intermetallic La2Ag3Zn4In (No. 115), neutral La-on-Ag antisite defect (4-fold site), 30-atom host supercell, chemical potentials taken from the elemental phases | BEEF-vdW (remark: doubtful: it includes the strain energy of another functional's geometry) | formation energy: 1.11 eV
intermetallic CoNi3Cu10 (No. 5) | r²SCAN | volume: 11.2 Å³/atom
intermetallic BaCa2Mg2Sn2 (No. 166), Pb-on-Mg substitution, 1-in-8 replacement | r²SCAN+rVV10+SOC | density of states within about 0.4 eV of the Fermi level: 0.258 states/eV per atom
intermetallic LaZnAl(100) (No. 44), 6.9-Å-thick slab | HSEsol+SOC (remark: doubtful: it includes the strain energy of another functional's geometry) | surface energy: 1.27 J/m2
Ge9Si5 (Cm), neutral Ge vacancy (site 1 of 9), 42-atom cell, Si-rich | LDA (remark: doubtful: it includes the strain energy of another functional's geometry) | formation energy: 2.92 eV
Fe6Co (R-3m), neutral Fe vacancy (next to 3 Co and 5 Fe), 28-atom cell, Co-rich | HSE06 (remark: doubtful: it includes the strain energy of another functional's geometry) | formation energy: 1.74 eV
ordered HfAs0.5P0.5 (No. 160), neutral As vacancy, 52-atom host supercell, chemical potentials taken from the elemental phases | HSE06 (remark: doubtful: it includes the strain energy of another functional's geometry) | formation energy: 4.11 eV
CaScCuSe3 (P21/m), (010) surface, 7.7 Å film | r²SCAN+D3(BJ) | computed band gap: 1.68 eV
NbW2MoTe8 (Pmm2) | SCAN (remark: doubtful: the average over energy may be far from the value at the Fermi level itself, and can even change the other way) | density of states within about 0.4 eV of the Fermi level: 0.341 states/eV per atom
At2Br (No. 5), nanosheet, 4 ML | LDA | electron affinity: 5.52 eV
Au3Ag2In (P-6m2), (11-20) surface, 7.4 Å film | PBEsol | work function: 4.56 eV
Sn2Ge3SiC2 (No. 6) | PET-OMat-S (machine-learned potential) | volume: 20.4 Å³/atom
Ga6AlN2P5 (No. 8) | r²SCAN | lattice constant a: 12.10 Å | lattice constant b: 3.685 Å | lattice constant c: 10.92 Å
Ta2MoMn (P4/mmm), (110) surface, 4.4 Å film | r²SCAN | mean distance to the nearest neighbour: 2.617 Å | distance between the film's outermost nuclei: 2.209 Å | shortest distance between two atoms: 2.606 Å
TiNi5 (Cmmm) | EAM (force field) | shear modulus (Hill average): 69.46 GPa | Young's modulus (Hill average): 181.8 GPa | Poisson's ratio (Hill average): 0.309 | longitudinal speed of sound in a polycrystal: 5.583 km/s | transverse speed of sound in a polycrystal: 2.936 km/s | elastic Debye temperature: 430.3 K
magnesium cobalt phosphide MgCo6P4 (No. 187) | r²SCAN | lattice constant a: 6.496 Å | lattice constant c: 3.344 Å [lab value: a = 6.609, c = 3.38 Å (diffraction)]